| formula | symmetry | case | expt. | method | theoretical E_g^dir [eV] |
|---|---|---|---|---|---|
| GeSSe | P3m1 | sheet, 1 layer | - | RPBE+D3 | 0.757 |
| indium aluminum antimonide (In₂AlSb₃) | I-4m2 | (100) face, 6.9 Å thick film | - | HSE06@PBE | 1.152 |
| barium lanthanum gallium oxide (BaLaGaO₄) | I4mm | (100) face, 7.9 Å thick film | - | PBE0@PBE | 4.300 |
| CaMgGe | F-43m | (110) surface, 14.4 Å film | - | WC | 0.835 |
| silver aluminum chloride (AgAlCl₄) | C2/m | sheet, thickness of 3 layers | - | PBE+D3(BJ) | 3.137 |
| rhombohedral Sb₂Te₃ | - | - | - | HSEsol | 0.314 |
| PbSnSSe (11-20) | R3m | 6.3 Å thick film | - | DFT-HSE06 | 1.036 |
| 3C-AlN (110) | - | 13.9 Å thick film | AlN (F-43m): smallest direct gap 5.93 eV (film, spectroscopic ellipsometry) | DFT-PBEsol | 2.721 |
| Sn₂BiSb₃Te₈ | Pm | sheet, thickness of 2 layers | - | PBE0@PBE | 1.053 |
| orthorhombic Cd₂SnO₄ | - | - | - | HSE06@PBE | 1.996 |
| BiSbI₆ | P312 | - | - | PBE+D3(BJ) | 1.846 |
| GaBN₂ (11-20) | P3m1 | 7.2 Å thick film | - | HSE06@PBE | 3.294 |
| lithium copper sulfide (LiCuS) | P6₃/mmc | (11-20) face, 3.9 Å thick film | - | B3LYP | 3.863 |
| ScCuTe2 | P3m1 | - | - | DFT-PBE | 0.737 |
| Zn₂GeP₂Cl₂ | C2 | sheet, 1-layer-thick film | - | HSE06@PBE | 1.877 |
| aluminum indium gallium antimonide (Al₂InGa₃Sb₆) | Cm | - | - | HSE03 | 0.577 |
| rock-salt BaTe (110) | - | 19.7 Å thick film | - | DFT-PBEsol | 1.235 |
| tin oxide (SnO₂) | P3₂21 | (0001) face, 8.5 Å thick film | bulk SnO2 (P42/mnm): band gap 3.5 eV (approximate) | HSE06@PBE | 3.341 |
| AlBN2 | P3m1 | (11-20) surface, 10.0 Å film | - | DFT-PBE | 2.603 |
| orthorhombic GeSe | - | sheet, thickness of 2 layers | GeSe (Pnma): smallest direct gap 1.52 eV (nanostructure, 4 layers, diffuse reflectance) | HSE06@PBE | 1.480 |
| InTaS₂Se₂ | Pm | sheet, thickness of 2 layers | - | DFT-HSE06 | 0.630 |
| GaAl2AsSb2 | P3m1 | (11-20) surface, 6.4 Å film | - | revPBE | 0.340 |
| indium gallium aluminum arsenide (InGaAlAs₃) | P3m1 | (11-20) face, 6.2 Å thick film | - | HSEsol | 1.164 |
| stishovite (SiO₂) | P4₂/mnm | (100) face, 14.7 Å thick film | bulk SiO2 (P42/mnm): optical gap 8.75 eV (single crystal, 290 K, optical absorption threshold) | HSEsol | 6.479 |
| Mg6S3Te2Se | P31m | (10-10) surface, 19.2 Å film | - | DFT-PBE | 2.359 |
| monoclinic HfO₂ (010) | P2₁/c | 7.7 Å thick film | bulk HfO2 (monoclinic, P21/c): smallest direct gap 5.61 eV (powder, 300 K, diffuse reflectance) | DFT-PBEsol | 1.958 |
| zirconium titanium oxide (ZrTiO₄) | Pmn2₁ | (100) face, 7.8 Å thick film | bulk ZrTiO4 (alloy, Pbcn): band gap 3.65 eV (diffuse reflectance at room temperature) | PW91 | 3.874 |
| InGaSeTe | Cm | sheet, thickness of 3 layers | - | HSE06@PBE | 1.609 |
| gallium aluminum phosphide (Ga₄AlP₅) | I-4 | - | - | DFT-PBEsol | 1.859 |
| Mg₄SSe₃ | R3m | - | - | DFT-HSE06 | 3.809 |
| indium gallium nitride (InGaN₂) | Pmc2₁ | (010) face, 5.9 Å thick film | In0.5Ga0.5N (alloy, wurtzite, P63mc): band gap 1.75 eV (film, 295 K, optical absorption) | HSE06@PBE | 1.736 |
| sodium iodide (NaI) | Fm-3m | (110) face, 4.5 Å thick film | bulk NaI (Fm-3m): band gap 5.9 eV (300 K, Tl-activated scintillator) | HSEsol | 4.437 |